DFT results

Formula  Space group  System  Functional  Remark  Theoretical band gap Eg [eV]  lab value
monoclinic NbOI2  C2  -  PBE+D3(BJ)  -  0.75  NbOI2 (C2): optical gap 1.74 eV (nanostructure, 100 nm, optical absorption)
monoclinic ordered Zn0.5Hg0.5Se0.75Te0.25  Pm  at 2 GPa  r2SCAN meta-GGA  doubtful: so small a gap may close between the k-points  0.05  -
monoclinic ordered LaTa0.5Nb0.5O4  C2  -  r2SCAN meta-GGA  -  4.22  -
monoclinic AlGa2PAs2  Cm  +2% biaxial strain in the (001) plane  SCAN  -  1.41  -
Th5Sb3  P63/mcm  at 4 GPa  r2SCAN meta-GGA  -  0.00  -
hexagonal AlB3N4  P-6m2  -  HSE06 hybrid DFT  -  3.78  -
trigonal ordered WS1.75Se0.25  P3m1  +5.4% shear strain between [1-100] and [0001]  PBE0@PBE  doubtful: the k-points may have missed a band edge, or a crossing of bands  1.84  -
1T-SnSe2  -  -2.25% uniaxial strain along [1-100]  GW (G₀W₀@PBEsol)  -  0.63  unstrained SnSe2 (P-3m1): band gap 1.02 eV